DFT results

[vdW-DF-cx] Rh5Pt in P4/mmm, (110) facet, film thickness 3.8 Å: calculated E_gap = 0.00 eV
[PBEsol+DMFT] CoPS in Pca21: largest lasting magnetic moment of any d shell in the paramagnetic regime = 0.000 μ_B, largest instantaneous d-shell magnetic moment = 1.293 μ_B
[r2SCANh] AgGaSSe in I2_12_12_1, substitutional Sb impurity at the Se site, x_Sb = 10% (remark: doubtful): calculated largest Eg near the Fermi energy = 0.848 eV; vs measured: AgGaSSe (alloy, I-42d): band gap = 2.33 eV (nanostructure, UV-vis absorption edge extrapolation)
[r2SCAN+SOC] Sr8ZnBi5 in I-4: near-Fermi-level density of states (DOS, window half-width ≈ 0.4 eV) = 0.408 states/eV per atom
[TPSS] Y2Si2O7 in P2_1/m, substitutional Lu impurity at the Y site, 1/8 substitution (remark: doubtful: it includes the strain energy of another functional's geometry): substitutional energy = 0.13 eV
[r²SCAN] Cs2AuAs in Cmcm, neutral Cs-site vacancy, 32 atoms per supercell, pure elements as reference: formation energy = 1.17 eV
[r2SCAN+SOC] Ag8Sn3 in C2/m, (100) facet, film thickness 9.1 Å: workfunction = 4.26 eV
[PET-OMat-S (machine-learned potential)] ordered Cd0.8Zn0.2Se in R3m: C44 = 14.80 GPa, ν (Hill average) = 0.336, speed of sound (longitudinal, polycrystalline) = 3.587 km/s, shear sound speed (polycrystalline) = 1.784 km/s, Debye characteristic temperature from elastic data = 194.9 K
[GGA-PBEsol] Hg2SeTe in P-4m2, (100) surface, 20.2 Å film: surface energy γ = 0.18 J m-2
[HSE] Cs2LaBiSe4 in P2/m, substitutional Zn impurity at the Bi site, 1/4 substitution: net magnetic moment of the simulation cell (spin only) = 1 μ_B, largest local spin magnetic moment μ_spin = 0.277 μ_B
[SCAN] ordered Ga0.4Al0.6N in I-4m2, neutral N on the Ga site, supercell of 50 atoms (remark: doubtful): calculated largest Eg near the Fermi energy = 0.793 eV; vs measured: Ga0.4Al0.6N (alloy, wurtzite, P63mc): band gap = 4.72 eV (film, 295 K, optical transmission)
[optB88-vdW] In3Al2N3P2 in Cm (remark: doubtful: it includes the strain energy of another functional's geometry): ΔEf = -0.49 eV atom⁻¹
[PET-OMat-S (machine-learned potential)] 2H delafossite YCuO2, substitutional Li impurity at the Cu site, 1/8 substitution: substitutional energy = -1.97 eV
[r²SCAN] Hf3ZrTiSe9Cl, atomically thin sheet, dopants on nearby sites (remark: doubtful: it includes the strain energy of another functional's geometry): energy of the pair relative to the two isolated defects = 0.136 eV
[r²SCAN] Mg5Zn in P4/mmm, (110) surface, 8.9 Å film: near-Fermi-level density of states (DOS, window half-width ≈ 0.2 eV) = 0.373 states/eV per atom
[GGA-PBEsol] SrMg2Pt in Cmcm, (001) facet, film thickness 12.2 Å: workfunction = 3.31 eV